First-principles data

tetragonal CaPdRuGe2 (I-4m2) was studied in AM05, where its average DOS within approximately ±0.4 eV of the Fermi level equals 0.424 states/eV per atom.
Within WC, rhombohedral AuSn2Sb (R-3m) is found to have an average DOS within approximately ±0.2 eV of the Fermi level of 0.442 states/eV per atom and an average Fermi velocity of 9.608 10⁵ m/s.
Within revTPSS, GaSb (applied [110]–[001] shear of +2.25%) is found to have a strain energy per atom of 1.710 meV per atom and a tangential stress of 0.854 GPa.
Within rVV10, Hf2PtS5Se (P3m1) (+1% uniaxial strain along [1-100]) is found to have a frequency of the lowest Γ-point optical mode (negative values denote imaginary frequencies) of 21.18 cm-1.
Within DFT (r2SCAN), hexagonal YHf2B6 (P6/mmm) is found to have a crystal density of 8.936 g/cc, an average nearest-neighbour interatomic distance of 2.047 angstrom, an a of 5.527 angstrom, a unit-cell edge length c of 3.588 angstrom and a mean bond length between the Y site and its 12 nearest neighbours of 2.592 angstrom.
Y2InSc3O6 (C2/m) was studied in DFT-PBEsol, where its average volume per atom equals 16 Å³ per atom.
Within MS1, ZnY2GeO6 (R-3) is found to have an average volume per atom of 11 Å³ per atom.
Within hybrid DFT (HSE06), orthorhombic Al3B2As5 (Imm2) is found to have an enthalpy of formation of -0.3 eV/atom.
Within rigid-ion Morse (force field), cubic BaZrO3 (Pm-3m) (uniaxial strain ε = +1% along [001]) is found to have a strain energy per atom of 1.527 meV per atom and a tension-positive uniaxial stress of 3.250 GPa.
Hf3CN2 (P-62m) (on the lattice of Nb3CN2) was studied in DFT-PBEsol, where its average DOS within approximately ±0.2 eV of the Fermi level equals 0.609 states/eV per atom, its direction-averaged ωp equals 5.020 eV, its unscreened plasma energy in the basal plane equals 4.606 eV, its c-axis Drude plasma frequency equals 5.759 eV, its direction-averaged ρλ equals 8.654 10⁻¹⁶ Ω m² and its resistivity–mean free path product in the basal plane equals 11.12 10⁻¹⁶ Ω m².
rhombohedral CaSc2B2O7 (R32) (P = 2 GPa) was studied in DFT (r2SCAN), where its frequency of the lowest Γ-point optical mode (negative values denote imaginary frequencies) equals -39.67 cm-1, its mean high-frequency relative permittivity equals 2.699, its isotropically averaged refractive index n(λ → ∞) equals 1.643 and its ne − no equals 0.016.
triclinic Cd6Se2TeS3 (P1) was studied in PET-MAD-S 1.6 (machine-learned potential), where its enthalpy of formation equals -0.8 eV/atom.
HfTiZn4 (Pmmm) was studied in SevenNet-l3i5 (machine-learned potential), where its G_Hill equals 36.73 GPa, its VRH Young's modulus equals 100.4 GPa, its isotropic Poisson ratio (VRH) equals 0.367, its longitudinal sound velocity vl (polycrystalline) equals 4.576 km/s, its vt (polycrystal) equals 2.100 km/s and its θD from elastic constants equals 278.4 K.
trigonal Mg5ZnO6 (P31m) was studied in DFT-PBEsol, where its orientation-averaged phonon thermal conductivity at 300 K equals 32.34 W/mK, its basal-plane (⊥ c) lattice thermal conductivity at T = 300 K equals 28.59 W/mK, its κL along the c axis at 300 K equals 39.84 W/mK and its average κL at 300 K (isotopically pure) equals 34.47 W/mK.
orthorhombic WPdPt (Cmcm) was studied in hybrid DFT (HSE06), where its average DOS within approximately ±0.2 eV of the Fermi level equals 0.483 states/eV per atom.
Cs3TlF4 (R3m) (+1% biaxial strain in the (0001) plane) was studied in DFT (r2SCAN), where its frequency of the lowest Γ-point optical mode (negative values denote imaginary frequencies) equals 34.61 cm-1.
Within DFT (r2SCAN), rhombohedral Y2SnN (R-3m) is found to have an average volume per atom of 21 Å³ per atom.
Within HSE06+D3(BJ), monoclinic ZrTiSe4Br4 (C2) (keeping the ZrTiS4Br4 lattice) is found to have a computed energy band gap of 1.7 eV.
tetragonal MgTe (P42/mnm) (P = 2 GPa) was studied in DFT-PBEsol, where its frequency of the lowest Γ-point optical mode (negative values denote imaginary frequencies) equals -29.77 cm-1.
2H delafossite CuAlO2 (uniaxial strain ε = -4.5% along [1-100]) was studied in DFT (r2SCAN), where its average transverse strain equals 0.850 %.
Within DFT-PBEsol, tetragonal YAlSi (I41md) is found to have an enthalpy of formation of -0.7 eV/atom.
Within PET-OMat-S (machine-learned potential), half-Heusler HfRhAs (F-43m) is found to have a bulk modulus K of 141 GPa.
HfZrZnIn (I4/mmm) (at 15 GPa) was studied in DFT (r2SCAN), where its average volume per atom equals 18 Å³ per atom.
Within rVV10, Ga2Se2Te (R-3m) (+1% biaxial strain in the (0001) plane) is found to have an average volume per atom of 25 Å³ per atom. As measured, unstrained Ga2Se2Te (I41md) has a volume of 28.26 Å³/atom (diffraction).